Zr4Zn2O (C2/m) by r²SCAN -> heat of formation -1.02 eV/atom
CrBi$_{14}$O$_{24}$ (P1) by r²SCAN -> heat of formation -1.37 eV/atom
Sc$_{7}$Ge$_{2}$Te$_{2}$ (Imm2) by GGA-PBEsol -> heat of formation -0.88 eV/atom
potassium dodecahydrododecaborate (K$_{2}$B$_{12}$H$_{12}$) (Fm-3) by r²SCAN -> heat of formation -0.41 eV/atom
CoFe$_{3}$ (P4/mmm) by r²SCAN -> heat of formation -0.12 eV/atom
Sb2Te2S (R-3m) by r2SCAN+rVV10 -> heat of formation -0.19 eV/atom
CoFe$_{4}$ (Cmmm) by r²SCAN -> heat of formation -0.10 eV/atom
RbSrCl3 (R-3) by r2SCAN+rVV10 -> heat of formation -2.63 eV/atom
Mn11Ge8 (Pnma) by r²SCAN -> heat of formation -0.15 eV/atom
In$_{3}$Y$_{6}$O (Cmc2$_{1}$) by r²SCAN -> heat of formation -0.98 eV/atom
MnCs$_{2}$S$_{2}$ (Ibam) by r²SCAN -> heat of formation -1.34 eV/atom
In$_{9}$Rh$_{4}$Y$_{11}$ (Cmmm) by r²SCAN -> heat of formation -0.78 eV/atom
B1 lithium bromide by r2SCAN+rVV10 -> heat of formation -1.74 eV/atom [experimental value: formation enthalpy = -83.9 kcal/mol, or -1.82 eV/atom (NaCl type, 298 K)]
VHf$_{2}$NaF$_{11}$ (C2/m) by r2SCAN+U -> heat of formation -3.76 eV/atom
ordered ZnSn$_{0.5}$Si$_{0.5}$N$_{2}$ (Pmn2$_{1}$) by HSE -> heat of formation -0.41 eV/atom
CoCaC$_{2}$ (Amm2) by r²SCAN -> heat of formation -0.12 eV/atom
Fe$_{3}$CaSi$_{4}$O$_{12}$ (C2) by r2SCAN+U -> heat of formation -2.70 eV/atom
CoBa$_{2}$O$_{4}$ (Pnma) by r²SCAN -> heat of formation -2.29 eV/atom
SbB3O6 (C2) by r²SCAN -> heat of formation -2.29 eV/atom
ordered AuI$_{1.5}$Br$_{0.5}$ (P-1) by r2SCAN+rVV10 -> heat of formation -0.04 eV/atom
tetragonal tungsten bronze Ta$_{5}$Ba$_{3}$O$_{15}$ by r²SCAN -> heat of formation -3.27 eV/atom
L12 PtFe$_{3}$ by r²SCAN -> heat of formation -0.15 eV/atom
CeCoSi3 (I4mm) by GGA-PBEsol -> heat of formation -0.78 eV/atom
Ga$_{2}$Ca$_{5}$N$_{4}$ (Cmce) by r²SCAN -> heat of formation -0.93 eV/atom
AgZn2AlSe4 (I-42m) by r²SCAN -> heat of formation -0.79 eV/atom
TiCrLaCaO$_{6}$ (Pc) by r²SCAN -> heat of formation -3.32 eV/atom
Li2BaSiTe4 (I-42m) by r2SCAN+rVV10 -> heat of formation -1.05 eV/atom
VNi$_{3}$Te$_{4}$ (P-43m) by r²SCAN -> heat of formation -0.26 eV/atom
ordered MgTe$_{0.75}$Se$_{0.25}$ (Pmn2$_{1}$) by r²SCAN -> heat of formation -1.16 eV/atom
MgLi$_{4}$N$_{2}$ (Immm) by r²SCAN -> heat of formation -0.41 eV/atom
potassium formate (KHCO$_{2}$) (Cmcm) by r²SCAN -> heat of formation -1.38 eV/atom [experimental value: formation enthalpy = -679.7 kJ/mol (298.15 K, critically evaluated thermochemical data)]
Ga$_{16}$Rh$_{7}$Zr$_{6}$ (Fm-3m) by r²SCAN -> heat of formation -0.71 eV/atom